First-principles data

## hexagonal Sb2Te in P-3m1
r2SCAN+D3(BJ) results
a-axis length: 4.310 Å
cell parameter along the c axis: 17.69 Å
experiment: a = 4.272, c = 17.633 Å

## MoW2Nb3 in #99
r2SCAN results
a-axis length: 3.215 Å
cell parameter along the c axis: 9.743 Å
crystallographic density D_x: 12.24 g/cm³
mean nearest-neighbour distance: 2.767 Å
shortest interatomic contact: 2.737 Å

## AlIrLa, (010) thin film, about 8 Å thick (on the ordered crystal's own axes)
PBEsol results
a-axis length: 7.098 Å
length of lattice vector b: 8.120 Å
mean nearest-neighbour distance: 2.627 Å
distance between the outermost atomic planes: 6.583 Å

## GaSc3 in #221
r2SCAN results
a-axis length: 4.376 Å

## FeSi2 in #64, Li_Fe (site 1 of 2), 1 in 8
r2SCAN results
a-axis length: 9.944 Å
length of lattice vector b: 7.689 Å
cell parameter along the c axis: 7.831 Å
mean distance between the dopant and its 8 nearest neighbours: 2.392 Å
volume change per atom: 2.064 %

## Ni3Pt in #194
PBEsol results
a-axis length: 5.097 Å
cell parameter along the c axis: 4.151 Å

## ZrTa2C3 in C2/c
r2SCAN results
a-axis length: 5.562 Å
length of lattice vector b: 9.624 Å
cell parameter along the c axis: 5.550 Å
crystallographic density D_x: 11.60 g/cm³
mean nearest-neighbour distance: 2.240 Å
cell angle beta (conventional cell): 109.5 degrees

## PtK2 in #225, Sr_K, 1 in 16
r2SCAN results
a-axis length: 7.543 Å
mean distance between the dopant and its 4 nearest neighbours: 3.060 Å
volume change per atom: -0.171 %

## AlInO3 in #161, Sn_Al, 1 in 8
r2SCAN results
a-axis length: 5.204 Å
cell parameter along the c axis: 13.49 Å
mean distance between the dopant and its 6 nearest neighbours: 2.059 Å
volume change per atom: 3.675 %

## BiPd5Se in #123
r2SCAN results
a-axis length: 4.182 Å
cell parameter along the c axis: 7.011 Å

## CoPt5Ni4 in P4/mmm
PBEsol results
a-axis length: 2.675 Å
cell parameter along the c axis: 17.99 Å

## WSi2C3 in #119
r2SCAN results
a-axis length: 3.110 Å
cell parameter along the c axis: 14.02 Å
crystallographic density D_x: 6.763 g/cm³
mean nearest-neighbour distance: 1.921 Å
shortest interatomic contact: 1.894 Å

## orthorhombic NbKO3, Re_Nb, 1 in 6
r2SCAN results
a-axis length: 3.978 Å
length of lattice vector b: 5.636 Å
cell parameter along the c axis: 5.636 Å
mean distance between the dopant and its 6 nearest neighbours: 1.932 Å
volume change per atom: -2.913 %

## Al2Ga3InP6 in #21, Mg_Al, 1 in 4
r2SCAN results
a-axis length: 5.559 Å
length of lattice vector b: 16.77 Å
cell parameter along the c axis: 5.535 Å
mean distance between the dopant and its 4 nearest neighbours: 2.498 Å
volume change per atom: 1.416 %

## CrTiC in #189, P_C (9-fold site), 1 in 9
PBEsol results
a-axis length: 5.915 Å
cell parameter along the c axis: 3.012 Å
mean distance between the dopant and its 9 nearest neighbours: 2.404 Å
volume change per atom: 2.837 %

## CoSc2P in #38
r2SCAN results
a-axis length: 3.769 Å
length of lattice vector b: 3.581 Å
cell parameter along the c axis: 9.740 Å
crystallographic density D_x: 4.543 g/cm³
mean nearest-neighbour distance: 2.512 Å
average distance between P and its 9 nearest neighbours: 2.634 Å

## AuPd2RhBa6 in #146
r2SCAN results
a-axis length: 7.928 Å
cell parameter along the c axis: 21.56 Å

## GaNiSc2 in #123
r2SCAN results
a-axis length: 3.235 Å
cell parameter along the c axis: 6.546 Å

## In2CuAu6 in #136
r2SCAN results
a-axis length: 8.887 Å
cell parameter along the c axis: 4.021 Å
crystallographic density D_x: 15.42 g/cm³
mean nearest-neighbour distance: 2.832 Å
shortest interatomic contact: 2.743 Å

## Al5RuTi in #123, Au_Ru, 1 in 4
r2SCAN results
a-axis length: 4.140 Å
cell parameter along the c axis: 6.625 Å
mean distance between the dopant and its 8 nearest neighbours: 2.569 Å
volume change per atom: 1.268 %

## Nb17HfC15 in #8
r2SCAN results
a-axis length: 10.50 Å
length of lattice vector b: 9.513 Å
cell parameter along the c axis: 8.972 Å

## ZrSe3 in P21/m, Li substituting for Se (site 2 of 3), 1 in 24
r2SCAN+D3(BJ) results
a-axis length: 5.308 Å
length of lattice vector b: 3.760 Å
cell parameter along the c axis: 9.545 Å
mean nearest-neighbor distance d_NN of the dopant site: 2.513 Å
volume change per atom: -1.515 %

## ZnCa3O in #166, Cl_O, 1 in 7
r2SCAN results
a-axis length: 6.899 Å
cell parameter along the c axis: 8.452 Å
mean distance between the dopant and its 6 nearest neighbours: 2.671 Å
volume change per atom: 4.793 %

## Cr2C in #166, P_C, 14.3% P
r2SCAN results
a-axis length: 2.864 Å
cell parameter along the c axis: 12.77 Å
mean distance between the dopant and its 6 nearest neighbours: 2.250 Å
volume change per atom: 4.498 %